When Ru11Si5 (Pm-3m) is calculated with MACE-MPA-0 (machine-learned potential) (remark: doubtful: the cell is unstable against strain in DFT), the longitudinal speed of sound in a polycrystal is 5.722 km/s, the transverse speed of sound in a polycrystal is 1.851 km/s and the elastic Debye temperature is 264.9 K.
We ran HSE06 on tetragonal cesium lead bromide (-1% strain applied along the [100] axis) and found that its theoretical smallest direct gap is 2.506 eV, its energy relative to the unstrained cell is 0.196 meV/atom and its uniaxial stress, positive in tension is -0.130 GPa.
We ran PBEsol on monoclinic Pb₅HgSe₆ (C2/m) (remark: doubtful: the gap is so narrow that the bands may be crossed or inverted) and found that its theoretical band gap is 0.05 eV.
When rhombohedral Lu₃MoO (R3̄c) is calculated with r2SCAN, the formation energy is -1.10 eV/atom.
We ran MACE-MPA-0+D3(BJ) (machine-learned potential) on tetragonal LiO₂Br (P4₂/ncm) (ε_biax = -1.2% in the (001) plane) and found that its energy relative to the unstrained cell is 0.698 meV/atom and its mean in-plane stress, positive in tension is -0.697 GPa.
We ran PBEsol on FeZn13 (C2/m) and found that its lattice constant a is 10.57 Å, its lattice constant b is 7.434 Å, its lattice constant c is 4.982 Å, its density is 7.825 g/cm³, its mean distance to the nearest neighbour is 2.521 Å and its β of the conventional cell is 100.9 °. Experimentally, it has a = 13.424, b = 7.608, c = 5.061 Å (on the paper's own axes) and a density of 7.18 g/cm³ (monoclinic).
We ran PBEsol on monoclinic Cs₂KRbS₆ (Cm) and found that its volume is 30.3 Å³/atom.
When monoclinic Ga₄Ge₄Te₃S (Pm) is calculated with HLE17, the theoretical band gap is 0.70 eV.
We ran LDA on Sr4Sn3Si (Pmm2) and found that its density of states within about 0.2 eV of the Fermi level is 0.421 states/eV per atom.
When tetragonal Fe₃Pt₁₂Al (P4/mmm) (ε_biax = +1.5% in the (001) plane) is calculated with PBEsol+DMFT, the theoretical band gap is 0.00 eV.
We ran PET-MAD-S 1.6 (machine-learned potential) on cubic ZnTiH₆ (Fm3̄m) and found that its volume is 11.2 Å³/atom.
We ran HSE06 on CuPN2 (I-42d) (+1.6% biaxial strain in the (100) plane) (remark: doubtful) and found that its hole mass (harmonic mean over directions) is 1.552 m_e.
When monoclinic Mn₂Ru₅RhGa₄ (Cm) is calculated with PBEsol (remark: not the ground state), the volume is 13.1 Å³/atom.
When AuAlTe2 (I-42d) is calculated with HSE06, the formation energy is -0.41 eV/atom.
We ran PBEsol on rhombohedral NaScSn₂O₆ (R3) and found that its formation energy is -2.21 eV/atom.
We ran HSE06 on hexagonal ordered Zr₁.₅Ti₁.₅Ga (P6̄m2) (remark: doubtful: the average over energy may be far from the value at the Fermi level itself, and can even change the other way) and found that its density of states within about 0.2 eV of the Fermi level is 0.331 states/eV per atom.